First-principles data

| crystal | space group | system | method | result | measured |
|---|---|---|---|---|---|
| monoclinic Ge<sub>2</sub>Sb<sub>2</sub>Te<sub>5</sub> | Cm, #8 | - | PBEsol | a 13.35 Å; lattice constant b 6.007 Å; c lattice constant 9.428 Å; mass density 6.346 g/cm3; average nearest-neighbor distance ⟨d<sub>NN</sub>⟩ 2.846 Å; lattice angle β of the conventional cell 134.7 ° | Ge2Sb2Te5 (trigonal, P-3m1): density 6.35 g/cm³ (single crystal, X-ray density) |
| orthorhombic ZrTiSi<sub>2</sub> | Pmn2<sub>1</sub>, #31 | substitutional Ge on the Si site (Ge<sub>Si</sub>) (next to 2 Si, 4 Ti and 3 Zr), 25% Ge doping | PBEsol | a 3.727 Å; lattice constant b 6.734 Å; c lattice constant 5.161 Å; ⟨d⟩ from the doped site to its 9 NNs 2.671 Å; change in cell volume per atom 1.654 % | - |
| cubic MnFeNi<sub>6</sub> | Fm-3m, #225 | substitutional Co on the Ni site (Co<sub>Ni</sub>), substitution level 1/24 | PBEsol | a 7.000 Å; ⟨d⟩ from the doped site to its 12 NNs 2.471 Å; change in cell volume per atom -0.060 % | - |
| wurtzite AlN | - | substitutional Ga on the Al site (Ga<sub>Al</sub>), substitution level 1/18 | PBEsol | a 3.117 Å; c lattice constant 4.997 Å; ⟨d⟩ from the doped site to its 4 NNs 1.943 Å; change in cell volume per atom 0.488 % | - |
| monoclinic Al<sub>8</sub>Se<sub>7</sub>S | Cm, #8 | substitutional Pb on the Al site (Pb<sub>Al</sub>) (site 8 of 8), substitution level 1/16 | PBE+D3(BJ) | a 33.13 Å; lattice constant b 3.716 Å; c lattice constant 6.467 Å; ⟨d⟩ from the doped site to its 4 NNs 2.781 Å; change in cell volume per atom 1.231 % | - |
| trigonal VZrCN | P3m1, #156 | - | PBEsol | a 2.967 Å; c lattice constant 5.548 Å; mass density 6.602 g/cm3; average nearest-neighbor distance ⟨d<sub>NN</sub>⟩ 2.153 Å; avg. distance from V to its 6 NNs 2.115 Å | - |
| KFeS2 | C2/c | Se substituting for S, 1 in 16 | PBE | a 7.127 Å; lattice constant b 11.54 Å; c lattice constant 5.294 Å; ⟨d⟩ from the doped site to its 2 NNs 2.350 Å; change in cell volume per atom 0.970 % | - |
| tetragonal BaNi<sub>2</sub>As<sub>2</sub> | - | - | PBE | a 4.152 Å; c lattice constant 11.90 Å; mass density 6.552 g/cm3; average nearest-neighbor distance ⟨d<sub>NN</sub>⟩ 2.586 Å; minimum distance between any two atoms 2.367 Å | a = 4.141, c = 11.642 Å (single crystal, 295 K, single-crystal X-ray diffraction) |
| trigonal W<sub>4</sub>Se<sub>5</sub>Te<sub>3</sub> | P3m1, #156 | substitutional As on the Te site (As<sub>Te</sub>) (site 2 of 3), substitution level 1/9 | PBE+D3(BJ) | a 3.351 Å; c lattice constant 26.00 Å; ⟨d⟩ from the doped site to its 3 NNs 2.551 Å; change in cell volume per atom -1.135 % | - |
| trigonal GaAlBAs<sub>3</sub> | P3m1, #156 | substitutional Zn on the Ga site (Zn<sub>Ga</sub>) (site 1 of 2), substitution level 1/6 | PBE | a 3.810 Å; c lattice constant 19.33 Å; ⟨d⟩ from the doped site to its 4 NNs 2.403 Å; change in cell volume per atom -0.583 % | - |
| NaCl-type HfC | - | substitutional Sc on the Hf site (Sc<sub>Hf</sub>), substitution level 1/16 | PBE | a 4.648 Å; ⟨d⟩ from the doped site to its 6 NNs 2.345 Å; change in cell volume per atom 0.036 % | - |
| trigonal Al<sub>3</sub>As<sub>2</sub>Sb | P3m1, #156 | - | PBE | a 4.173 Å; c lattice constant 10.23 Å | - |
| hexagonal GaTe | P63/mmc | - | PBE+D3(BJ) | a 4.073 Å; c lattice constant 16.67 Å; mass density 5.475 g/cm3; average nearest-neighbor distance ⟨d<sub>NN</sub>⟩ 2.563 Å; average spacing between neighboring layers 8.333 Å | a = 4.06, c = 16.96 Å (GaS type); GaTe (monoclinic, C2/m): density 5.44 g/cm³ |
| rhombohedral AgAl<sub>4</sub> | R-3m, #166 | - | PBEsol | a 2.884 Å; c lattice constant 33.80 Å; mass density 4.416 g/cm3; average nearest-neighbor distance ⟨d<sub>NN</sub>⟩ 2.796 Å; minimum distance between any two atoms 2.790 Å | - |
| calcite-type NaNO<sub>3</sub> | - | - | PBEsol | a 5.113 Å; c lattice constant 16.44 Å; mass density 2.275 g/cm3; average nearest-neighbor distance ⟨d<sub>NN</sub>⟩ 1.488 Å; avg. distance from Na to its 6 NNs 2.395 Å | a = 5.07, c = 16.82 Å (calcite type, 298 K), density 2.26 g/cm³ (293 to 298 K) |
| trigonal TiNb<sub>3</sub>Al<sub>2</sub>C<sub>2</sub> | P3m1, #156 | substitutional P on the C site (P<sub>C</sub>) (next to 6 Nb), substitution level 1/8 | r2SCAN | a 3.122 Å; c lattice constant 13.95 Å; ⟨d⟩ from the doped site to its 6 NNs 2.318 Å; change in cell volume per atom 2.592 % | - |
| hexagonal WMoS<sub>4</sub> | P-6m2, #187 | substitutional Sb on the S site (Sb<sub>S</sub>) (next to 3 W), substitution level 1/16 | rVV10 | a 3.228 Å; c lattice constant 12.74 Å; ⟨d⟩ from the doped site to its 3 NNs 2.814 Å; change in cell volume per atom 3.171 % | - |
| monoclinic Ca<sub>3</sub>ZnCu<sub>2</sub>O<sub>6</sub> | P2/m, #10 | - | PBE | a 5.040 Å; lattice constant b 3.925 Å; c lattice constant 7.489 Å; lattice angle β of the conventional cell 97.97 ° | - |
| CsCl-type CsI | Pm-3m, #221 | - | PBE | a 4.670 Å; mass density 4.236 g/cm3; average nearest-neighbor distance ⟨d<sub>NN</sub>⟩ 4.044 Å; minimum distance between any two atoms 4.044 Å | a = 4.56 Å (CsCl type (B2), 298 K), density 4.51 g/cm³ (cubic, 298 K) |
| hexagonal K<sub>2</sub>Hg<sub>2</sub>BiSb | P-6m2, #187 | - | PBEsol | a 4.880 Å; c lattice constant 10.22 Å | - |
| monoclinic GaAl<sub>2</sub>BP<sub>4</sub> | Pm, #6 | - | PBE | a 7.482 Å; lattice constant b 3.707 Å; c lattice constant 10.60 Å | - |
| rhombohedral Ga<sub>7</sub>Al<sub>7</sub>Sb<sub>2</sub>As<sub>12</sub> | R3, #146 | widely separated impurity pair | PBEsol | a 10.76 Å; c lattice constant 19.92 Å; shortest Sb–Sb distance 7.034 Å | - |
| Pb2SSe | Pmmn | - | PBE | a 4.321 Å; lattice constant b 6.125 Å; c lattice constant 8.652 Å | - |
| tetragonal HfZrO<sub>4</sub> | P-4m2, #115 | substitutional Bi on the Hf site (Bi<sub>Hf</sub>), 12.5% Bi doping | PBEsol | a 3.593 Å; c lattice constant 5.205 Å; ⟨d⟩ from the doped site to its 4 NNs 2.190 Å; change in cell volume per atom 1.598 % | - |
| hexagonal Na<sub>2</sub>LiSbO<sub>4</sub> | P-6m2, #187 | substitutional Mg on the Li site (Mg<sub>Li</sub>), ε<sub>biaxial</sub> = -1%, strain plane (0001) in the ordered-cell basis, doping level 1/4 | PBEsol | a 3.566 Å; c lattice constant 9.439 Å; ⟨d⟩ from the doped site to its 3 NNs 1.983 Å; change in cell volume per atom 1.330 % | - |
| rhombohedral In<sub>4</sub>NAs<sub>3</sub> | R3m, #160 | - | LDA | a 4.064 Å; c lattice constant 40.32 Å; mass density 6.030 g/cm3; average nearest-neighbor distance ⟨d<sub>NN</sub>⟩ 2.430 Å; minimum distance between any two atoms 2.138 Å | - |
| rhombohedral ZnGeN<sub>2</sub> | R3m, #160 | substitutional Bi on the Ge site (Bi<sub>Ge</sub>), substitution level 1/7 | PBEsol | a 3.244 Å; c lattice constant 15.74 Å; ⟨d⟩ from the doped site to its 4 NNs 2.305 Å; change in cell volume per atom 3.740 % | - |
| rhombohedral Hf<sub>3</sub>Ge<sub>3</sub>N<sub>8</sub> | R3, #146 | substitutional S on the N site (S<sub>N</sub>) (next to 3 Ge), substitution level 1/16 | PBE | a 10.47 Å; c lattice constant 6.327 Å; ⟨d⟩ from the doped site to its 3 NNs 2.423 Å; change in cell volume per atom 4.953 % | - |
| InGaN2 | Cm | Ge substituting for Ga (site 1 of 3), 1 in 9 | PBE | a 12.65 Å; lattice constant b 3.387 Å; c lattice constant 8.049 Å; ⟨d⟩ from the doped site to its 4 NNs 1.917 Å; change in cell volume per atom 0.449 % | - |
| β-Ga<sub>2</sub>O<sub>3</sub> | - | substitutional Hg on the Ga site (Hg<sub>Ga</sub>) (4-fold site), 12.5% Hg doping | PBEsol | a 12.20 Å; lattice constant b 3.108 Å; c lattice constant 6.076 Å; ⟨d⟩ from the doped site to its 4 NNs 2.125 Å; change in cell volume per atom 4.984 % | - |
| trigonal Cd<sub>4</sub>S<sub>2</sub>SeTe | P3m1, #156 | substitutional Ga on the Cd site (Ga<sub>Cd</sub>) (next to 1 S and 3 Se), substitution level 1/16 | PBEsol | a 4.271 Å; c lattice constant 13.96 Å; ⟨d⟩ from the doped site to its 4 NNs 2.468 Å; change in cell volume per atom -0.197 % | - |
| monoclinic Zr<sub>2</sub>GeSi<sub>3</sub> | C2/m, #12 | - | PBE | a 14.86 Å; lattice constant b 3.733 Å; c lattice constant 7.437 Å; mass density 5.463 g/cm3; average nearest-neighbor distance ⟨d<sub>NN</sub>⟩ 2.587 Å; lattice angle β of the conventional cell 90.00 ° | - |